First-principles data

| Crystal | Space group | System | experimental value | Functional | Mean atomic volume [Å^3/atom] |
|---|---|---|---|---|---|
| tetragonal B2CIr2Y | I4/mmm, No. 139 | - | - | PET-OMat-S (machine-learned potential) | 12.7 |
| rhombohedral Al5N2P2Sb | R3m, No. 160 | - | - | HSE06 hybrid DFT | 17.3 |
| tetragonal AsBIn4P4 | I-4m2, No. 119 | at 1 GPa | - | r2SCAN meta-GGA | 22.8 |
| CaF2-type NiSi2 | - | +0.75% biaxial strain in the (110) plane | unstrained NiSi2 (Fm-3m): volume = 13.17 Å³/atom (diffraction) | HSE06 hybrid DFT | 13.1 |
| tetragonal CuPt2Y | P4/mmm, No. 123 | - | - | AM05 | 16.1 |
| hexagonal AsN2PTi4 | P-6m2, No. 187 | - | - | r2SCAN meta-GGA | 12.5 |
| orthorhombic LaSe6Y3 | Fdd2, No. 43 | - | - | PET-OMAD-S (machine-learned potential) | 29.2 |
| tetragonal AlAuLaSi2 | I4mm, No. 107 | - | - | PET-OMat-S (machine-learned potential) | 20.1 |
| cubic BO4Ta | F-43m, No. 216 | - | BO4Ta (I41/amd): volume = 8.82 Å³/atom (diffraction) | r2SCAN meta-GGA | 18.3 |
| orthorhombic HfIn3Ti6V2 | Cmmm, No. 65 | - | - | HSE06 hybrid DFT | 17.8 |
| hexagonal AlAsC2Zr4 | P-6m2, No. 187 | - | - | DFT (PBEsol) | 16.5 |
| InGaAl2N4 | I-4 | +1.5% biaxial strain in the (001) plane | - | r2SCAN meta-GGA | 11.9 |
| monoclinic Ca4SSe7Sn2 | Pm, No. 6 | - | - | DFT (PBEsol) | 25.1 |
| rhombohedral CdGa4P4Te | R3m, No. 160 | - | - | SOGGA | 22.1 |
| monoclinic TaTiW2 | Pm, No. 6 | - | - | PET-OMAD-S (machine-learned potential) | 16.1 |
| LaAuAl5 | P4/mmm | - | - | vdW-DF | 21.6 |
| cubic O4SiZr | F-43m, No. 216 | - | O4SiZr (I41/amd): volume = 10.88 Å³/atom (diffraction) | DFT (PBEsol) | 23.4 |
| cubic InNiPdTi | F-43m, No. 216 | - | - | MACE-MPA-0 (machine-learned potential) | 15.7 |
| monoclinic Ag2AuLa2Pd4Pt3 | Pm, No. 6 | - | - | HSE06 hybrid DFT | 18.7 |
| Si2SnGe | Cc | +1% uniaxial strain along [001] | - | SevenNet-0 (machine-learned potential) | 24.6 |
| monoclinic AlClS | P21/m, No. 11 | - | - | rVV10 | 24.1 |
| orthorhombic HfSi | Cmcm, No. 63 | - | HfSi (Pnma): volume = 16.97 Å³/atom (diffraction) | optB88-vdW | 17.2 |
| hexagonal Br2FLa | P63/mmc, No. 194 | +1.5% uniaxial strain along [11-20] | - | PET-MAD-S 1.6+D3(BJ) (machine-learned potential) | 26.8 |
| NaPbSeI | R3m | - | - | PET-MAD-S 1.6 (machine-learned potential) | 31.8 |